When BaRuGeO6 (space group P312, trigonal) is calculated with DFT-PBEsol, the magnetization M is 0.17 μB per atom. We ran PET-OMat-S (machine-learned potential) on MgCuSTe (space group P4/mmm, tetragonal) (at 4.5 GPa) and found that its volume is 19.0 Å^3/atom. We ran TM on ScMn2Ga5 (space group I4/mmm, tetragonal) (FM) and found that its average DOS within approximately ±0.4 eV of the Fermi level is 0.397 states/eV per atom, its electron spin polarization in an energy window around EF is -13.49 % and its largest on-site spin moment is 2.331 Bohr magnetons. When NaF5 (space group I41/amd, tetragonal) (at 10 GPa) is calculated with DFT (r2SCAN), the median optical transition energy is 1.526 eV. We ran mBEEF on NaBiS2 (space group Cm, monoclinic) (remark: doubtful: it includes the strain energy of another functional's geometry) and found that its formation energy is -0.70 eV atom⁻¹. When AgZnNbO4 (space group I-4) is calculated with DFT (r2SCAN), the volume is 16.5 Å^3/atom. We ran DFT (r2SCAN) on HfZrSi2O8 (space group Pm, monoclinic) and found that its formation energy is -3.28 eV atom⁻¹. When ordered ZrS0.2Se1.8 (space group P3m1, trigonal) is calculated with HSEsol, the calculated lowest direct bandgap is 1.605 eV. When Sc3Ir2Ag3 (space group P-62m, hexagonal) is calculated with hybrid DFT (HSE06), the bulk modulus B is 109 GPa. We ran hybrid DFT (HSE06) on Na2ZrSeO6 (space group R-3, rhombohedral) ((0001) plane strained biaxially by -1%) and found that its unit cell dimension a is 5.318 Å, its c-axis length is 13.27 Å, its calculated density is 4.784 g cm⁻³, its mean nearest-neighbor separation is 1.921 Å, its minimum distance from Zr to its nearest neighbors is 2.057 Å and its largest Zr–ligand distance in the first coordination shell is 2.057 Å. When Ta2Co7 (space group C2/m, monoclinic) is calculated with DFT (LDA), the average DOS within approximately ±0.2 eV of the Fermi level is 1.453 states/eV per atom, the electron spin polarization in an energy window around EF is -48.50 % and the largest on-site spin moment is 0.938 Bohr magnetons. We ran Stillinger-Weber (force field) on Cd3Hg2S3Te2 (space group I-4m2, tetragonal) and found that its volume is 28.2 Å^3/atom. We ran DFT (r2SCAN) on Sc4GaN5 (space group I-4m2) and found that its bulk modulus B is 154 GPa. We ran r2SCAN+SOC on SrMoS3 (space group Pm-3m) (at 4.5 GPa) and found that its volume is 20.6 Å^3/atom. When Y2CoPt (space group P4/mmm, tetragonal) is calculated with SevenNet-l3i5 (machine-learned potential) (remark: without LO-TO splitting), the highest Γ-point phonon frequency is 201 1/cm. We ran r2SCAN+rVV10 on TaNb2WC4 (space group R3m, rhombohedral) and found that its formation energy is -0.49 eV atom⁻¹. When Mn6Si (space group R-3m) is calculated with DFT (LDA), the volume is 10.3 Å^3/atom. We ran SevenNet-l3i5 (machine-learned potential) on CsScS2 (space group P63/mmc, hexagonal) and found that its VRH shear modulus G is 25.60 GPa, its VRH Young's modulus is 65.02 GPa, its elastic tensor component C11 is 81.95 GPa, its elastic tensor component C12 is 30.22 GPa, its elastic tensor component C13 is 26.98 GPa and its elastic tensor component C33 is 92.10 GPa. When In3Ga4P3Sb4 (space group R3m, rhombohedral) (+1.5% uniaxial deformation along [0001]) is calculated with DFT (r2SCAN), the mean transverse strain ε_trans is -0.321 %. We ran DFT-PBEsol on ordered Sr0.5Ca0.5N2 (space group C2, monoclinic) (at 4 GPa) and found that its volume is 13.0 Å^3/atom. We ran hybrid DFT (HSE06) on SrCF (space group C2/m, monoclinic) (-4.5% biaxial strain in (001), no Poisson relaxation) and found that its calculated band gap is 4.89 eV. We ran DFT (r2SCAN) on Y2Pt4PbGa (space group P312, trigonal) and found that its formation energy is -1.01 eV atom⁻¹. When BaTiO3 (space group Pm-3m, cubic) (at 12 GPa) is calculated with DFT (r2SCAN), the bulk modulus B is 232 GPa. Measurements on BaTiO3 (cubic perovskite, Pm-3m) at ambient pressure find a bulk modulus of 200 GPa. When MgZrPdZn (space group F-43m, cubic) is calculated with DFT-PBEsol, the bulk modulus B is 115 GPa. We ran DFT-PBEsol on LiAgIn2Se4 (space group I-4, tetragonal) ((100) plane strained biaxially by +1%) and found that its directional harmonic mean hole mass ⟨1/mh*⟩⁻¹ is 0.281 m0, its energy difference ΔE with respect to the unstrained lattice is 0.630 meV/atom and its average in-plane stress (σxx + σyy)/2 (tensile > 0) is 0.378 GPa. We ran DFT (LDA) on YLuTi2O7 (space group C2, monoclinic) (remark: doubtful: it includes the strain energy of another functional's geometry) and found that its formation energy is -3.67 eV atom⁻¹. We ran evGW0@r2SCAN on AgLiCdSiS4 (space group I-4, tetragonal) and found that its calculated lowest direct bandgap is 3.535 eV. We ran DFT-PBEsol on Sr4PbO5 (space group I4, tetragonal) and found that its formation energy is -2.46 eV atom⁻¹. We ran DFT (LDA) on L12 Fe3Ge (+2% strain along [001], no Poisson relaxation) and found that its magnetization M is 1.45 μB per atom. In the lab, unstrained Fe3Ge (cubic L1_2 (ε1), Pm-3m) shows a saturation moment per atom of 1.65 μB (0 K). When La2AgAuO4 (space group P-1, triclinic) (+2% strain along [010], no Poisson relaxation) is calculated with SCAN, the average electron effective mass is 0.63 m0. We ran DFT-PBEsol on Ca3In2O6 (space group I4/mmm, tetragonal) and found that its calculated lowest direct bandgap is 1.900 eV. We ran DFT (r2SCAN) on Ba3V2O8 (space group R-3m) (-2% biaxial strain in the (0001) plane) and found that its calculated band gap is 4.18 eV. In experiments on unstrained Ba3V2O8 (R-3m), the band gap is 3.8 eV (powder, diffuse reflectance).